First-principles data

HfSeTe, V_Te^{0} in a sheet, 48-atom supercell, referenced to the pure elements | PBE (remark: doubtful: it includes the strain energy of another functional's geometry) | formation energy: 2.2 eV
MgCuSn (space group F-43m, No. 216), (110) slab, film 10.9 angstroms in thickness | LDA | computed band gap: 0.0 eV
TaWO4 (space group P-6m2, No. 187), Sb_Ta, sublattice concentration 1/4 | r²SCAN (remark: doubtful: it includes the strain energy of another functional's geometry) | substitution energy: 6.8 eV
InAl3O6 (space group R3, No. 146), V_O^{0} (4-fold site), 40-atom supercell, referenced to the pure elements | PBE+D3(BJ) (remark: doubtful: it includes the strain energy of another functional's geometry) | formation energy: 4.7 eV
1T-Li2MnO2, (0001) slab, film 15.7 angstroms in thickness | PBEsol | largest spin moment on one atom: 4.143 μB
Hf3InN4 (space group Pm-3m, No. 221), V_Hf^{0}, supercell of 32 atoms | PBE | mean outward shift of the defect site's first shell of neighbours: 0.096 Å | largest shift of a host atom: 0.176 Å
half-Heusler TiIrSb | r²SCAN | lattice constant a: 6.140 Å | density: 10.38 g/cm³ | mean distance to the nearest neighbour: 2.659 Å | mean distance from Ir to its 8 nearest neighbours: 2.659 Å
Ge3C (space group P3m1, No. 156), (11-20) slab, film 5.5 angstroms in thickness | LDA (remark: doubtful) | work function: 4.2 eV
MgPb3O4 (space group P4mm, No. 99), Sb_Pb (site 3 of 3), sublattice concentration 1/12 | LAK (remark: doubtful: it includes the strain energy of another functional's geometry) | substitution energy: 1.1 eV
NaSbO2 (space group C2/c, No. 15), V_O^{0}, supercell of 32 atoms | r²SCAN | computed widest gap near the Fermi level: 1.017 eV | computed gap between filled and empty levels: 1.017 eV
SrAg2 (space group Imma), (110) surface, 10.3 Å film | PBE+D3(BJ) (remark: doubtful: it includes the strain energy of another functional's geometry) | surface energy: 1.0 J/m²
hexagonal CsCdBr3, Sb_Cd, sublattice concentration 1/6 | PBEsol+D3 | net spin moment of the cell: 1 μB | largest spin moment on one atom: 0.602 μB
CsLuS2 (space group R-3m, No. 166) | r2SCAN+rVV10 | computed band gap: 2.4 eV
GaAl3N4 (space group P-43m, No. 215) | PBE0@PBE | computed widest gap near the Fermi level: 5.298 eV | computed gap between filled and empty levels: 5.298 eV [measured: GaAl3N4 (alloy, P63mc): band gap 5.2 eV (film, doped, 295 K, photoluminescence)]
SnO2, slab model of the (001) surface, around 8 angstroms thick, outermost tin swapped out for silicon | PBE | electron affinity: 7.3 eV
TaNbSe2Te2 (space group P-6m2) | r2SCAN+rVV10 (remark: doubtful) | density of states within about 0.4 eV of the Fermi level: 0.724 states/eV per atom
Pt3TeS3Se2 (space group Cm, No. 8) | r²SCAN (remark: doubtful) | density of states within about 0.4 eV of the Fermi level: 0.189 states/eV per atom
ZrTiSi2 (space group Pmc21, No. 26), (010) slab, film 10.4 angstroms in thickness | PBE | surface energy: 2.3 J/m²
rock salt LuN, (001) slab, film 4.7 angstroms in thickness | PBE | electron affinity: 2.2 eV
FePt4Ni3 (space group P-4m2, No. 115), V_Fe^{0}, supercell of 32 atoms | LDA | density of states within about 0.4 eV of the Fermi level: 1.368 states/eV per atom | spin polarisation near the Fermi level: -18.06 % | largest spin moment on one atom: 2.843 μB
ZrSn3S8 (space group P2/m, No. 10) | PBE+D3(BJ) | lattice constant a: 8.500 Å | lattice constant b: 3.652 Å | lattice constant c: 8.687 Å | density: 4.354 g/cm³ | mean distance to the nearest neighbour: 2.565 Å | β of the conventional cell: 95.49 °
Mg2CdPI2Cl (space group P4/mmm, No. 123), Cd_P^{0}, 28-atom supercell, referenced to the pure elements | PBE | formation energy: 1.3 eV
WCrO6 (space group P4cc, No. 103) | LDA | density of states within about 0.4 eV of the Fermi level: 0.087 states/eV per atom
B2 AgCd, Ag_Cd^{0}, supercell of 32 atoms | PBEsol | density of states within about 0.4 eV of the Fermi level: 0.251 states/eV per atom